Crystal & Space group & System & Theory & Remark & Mean atomic volume [Å3/atom] & lab value \\
\hline
AlPtHf & P6$_{3}$/mmc & - & SevenNet-0 (machine-learned potential) & - & 17.2 & - \\
Rh3PtAl4 & P4/mmm & - & HSE06 & - & 13.4 & - \\
Bi4O4TeS & Cmmm & - & r2SCAN & - & 19.1 & - \\
tungstenite (WS$_{2}$) & P6$_{3}$/mmc & uniaxially strained by -3% along [1$\bar{1}$00] & r2SCAN+D3(BJ) & - & 17.6 & unstrained WS2 (P63/mmc): volume = 17.68 Å³/atom (diffraction) \\
LaCuAl2Ga & I4mm & +1.5% biaxial strain in the (001) plane & r2SCAN+SOC & - & 19.6 & - \\
Mg$_{3}$SnO$_{4}$ & P$\bar{4}$m2 & - & PBEsol & - & 13.5 & - \\
BiBa$_{2}$SbO$_{6}$ & R$\bar{3}$ & +2% isotropic strain within the (0001) plane & r2SCAN & - & 16.1 & unstrained BiBa2SbO6 (R-3): volume = 15.66 Å³/atom (diffraction) \\
Ba10MgCd & I4/mmm & - & r2SCAN & - & 57.7 & - \\
Ac4Se3SCl4 & P-43m & - & PBEsol & - & 29.7 & - \\
CoPdO$_{2}$ delafossite & - & uniaxially strained by +1.5% along [0001] & PBEsol & - & 10.1 & - \\
ScGdO$_{3}$ & Pnma & uniaxially strained by -1% along [001] & HSE06 & - & 12.4 & unstrained ScGdO3 (Pnma): volume = 12.47 Å³/atom (diffraction) \\
CrB-type TaB & - & uniaxially strained by +0.75% along [001] & optB88-vdW & - & 11.4 & unstrained TaB (Cmcm): volume = 11.21 Å³/atom (diffraction) \\
Mg$_{2}$BaP$_{2}$ & Fddd & - & PET-OMAD-S (machine-learned potential) & - & 25.0 & - \\
HfSc$_{2}$O & Cmmm & - & r2SCAN+rVV10 & - & 17.1 & - \\
Co$_{2}$RuV & P4/mmm & - & optB88-vdW & - & 11.8 & - \\
CMo$_{2}$ & P$\bar{3}$m1 & - & PBEsol & - & 12.3 & - \\
wurtzite MnO & P6$_{3}$mc & - & HSE06 & not the ground state & 13.7 & volume = 13.26 Å³/atom (diffraction) \\
RbCs$_{2}$AsF$_{6}$ & Fm$\bar{3}$m & - & LDA & - & 19.0 & - \\
Fr$_2$CsAuF$_6$ & Fm$\bar{3}$m & - & r2SCAN & - & 23.3 & - \\
AlGaZn$_{2}$ & C2/m & at a pressure of 16 GPa & MACE-MPA-0 (machine-learned potential) & - & 14.0 & - \\
Ca$_2$AlCoO$_5$ & P1 & - & r2SCAN & not the ground state & 11.6 & - \\
Nb$_{3}$Zr & Fm$\bar{3}$m & - & vdW-DF-cx & - & 18.5 & - \\
TaNbN & P4/nmm & - & PET-OMAD-S (machine-learned potential) & - & 12.9 & - \\
ZnLi$_{2}$Br$_{3}$Cl & Cm & - & PBEsol & - & 25.6 & - \\